| Crystal | Space group | Case | Method | Remark | Result | measured |
|---|---|---|---|---|---|---|
| monoclinic ordered W0.25Mo0.75O3 | Pm, monoclinic | -1% (001) biaxial strain | rev-vdW-DF2 | - | longest distance from W to its first shell of neighbours 2.028 Å; strain normal to the (001) plane 1.731 % | - |
| tetragonal N2 Nb1 Ti1 | P4/mmm, tetragonal | +1% uniaxial deformation along [001], cell otherwise fixed | LDA | - | calculated band gap 0.0 eV | - |
| tetragonal SrLaGaO4 (strontium lanthanum gallate) | I4mm, tetragonal | uniaxially strained by +2% along [110] | PBEsol | - | static dielectric constant 35 | unstrained SrLaGaO4 (tetragonal): static permittivity = 22 (microwave frequencies) |
| Sn3Si2 | R3m | - | PBEsol | - | volume 28 Å³/atom | - |
| orthorhombic Ir1 Rh1 | Pmm2, orthorhombic | - | PBE | - | calculated band gap 0.0 eV | - |
| tetragonal Ba2AlNbO6 (barium aluminum niobate) | P4/mmm, tetragonal | - | PBE | - | elastic constant C33 204.0 GPa; elastic constant C44 117.4 GPa | - |
| rhombohedral Pb1 Si1 Sn2 | R3m, rhombohedral | - | r2SCAN | - | density of states within about 0.2 eV of the Fermi level 0.090 states/eV per atom | - |
| cubic barium stannate | Pm-3m, cubic | - | LDA | - | bulk modulus 166 GPa | bulk modulus = 146 GPa (cubic, ceramic) |
| h-boron nitride | - | uniaxially strained by +2% along [0001] | rev-vdW-DF2 | - | volume 9 Å³/atom | unstrained BN (P63/mmc): volume = 9.04 Å³/atom (diffraction) |
| cubic Ag1 F6 Ti1 Tl2 | Fm-3m, cubic | +1% (001) biaxial strain | PET-OMat-S (machine-learned potential) | - | volume 18 Å³/atom | - |
| monoclinic ordered Ba2ZnAs0.5P0.5Bi | Cm, monoclinic | -1.5% (001) biaxial strain | PBE | - | lattice constant a 15.37 Å; lattice constant b 6.782 Å; lattice constant c 7.172 Å; density 5.942 g/cm³; mean distance to the nearest neighbour 2.927 Å; shortest distance from Bi to its first shell of neighbours 2.870 Å | - |
| 4H-copper | - | - | PBEsol | doubtful | density of states within about 0.2 eV of the Fermi level 0.309 states/eV per atom | - |
| monoclinic Ag1 Al1 As2 P2 | C2, monoclinic | - | MACE-MPA-0 (machine-learned potential) | - | lowest optical phonon at the zone centre (negative if imaginary) 14.99 cm⁻¹ | - |
| TiZrC2 | P4/mmm | - | PBE | - | density of states within about 0.2 eV of the Fermi level 0.155 states/eV per atom; mean Fermi velocity 4.837 10⁵ m/s; shear modulus (Hill average) 165.4 GPa; Young's modulus (Hill average) 399.8 GPa; elastic constant C11 443.2 GPa; elastic constant C12 133.5 GPa | - |
| paraelectric antimony sulfoiodide | Pnma, orthorhombic | uniaxially strained by +2.4% along [010] | LDA | - | calculated band gap 1.3 eV | unstrained SbSI (Pnma): band gap = 1.9 eV (powder, room-temperature diffuse reflectance) |
| KO4Br | I41/a | - | r2SCAN | - | hole mass (harmonic mean over directions) 6.628 m_e | - |
| Y2ScAlO6 | P4/mmm | - | HSE06 | - | calculated band gap 3.9 eV | - |
| orthorhombic Al1 As3 Ga2 | Imm2, orthorhombic | uniaxially strained by +1.6% along [010] | GLLB-SC | - | hole mass (harmonic mean over directions) 0.146 m_e | - |
| GaS | P63/mmc | started as NiAs type | PBE+D3(BJ) | - | volume 18 Å³/atom | - |
| hexagonal Hg2 Sr1 | P6/mmm, hexagonal | - | PET-MAD-S 1.6 (machine-learned potential) | - | formation energy -0.5 eV/atom | - |
| rhombohedral Cd2 Co1 Mg1 O4 | R3m, rhombohedral | - | MS2 | not the ground state | largest spin moment on one atom 2.598 μB | - |
| MgZnO2 | Cmmm | started as Cmmm (form 1) | PBE | - | bulk modulus 114 GPa | - |
| orthorhombic Ba3 O9 Ti2 Zr1 | Cmmm, orthorhombic | -0.8% (001) biaxial strain | PBE | - | volume 14 Å³/atom | - |
| rhombohedral ordered Hg0.5Zn0.5Se0.5Te0.5 | R3m, rhombohedral | -3% (10-10) biaxial strain | LDA | - | energy relative to the unstrained cell 12.44 meV/atom; mean in-plane stress, positive in tension -2.327 GPa | - |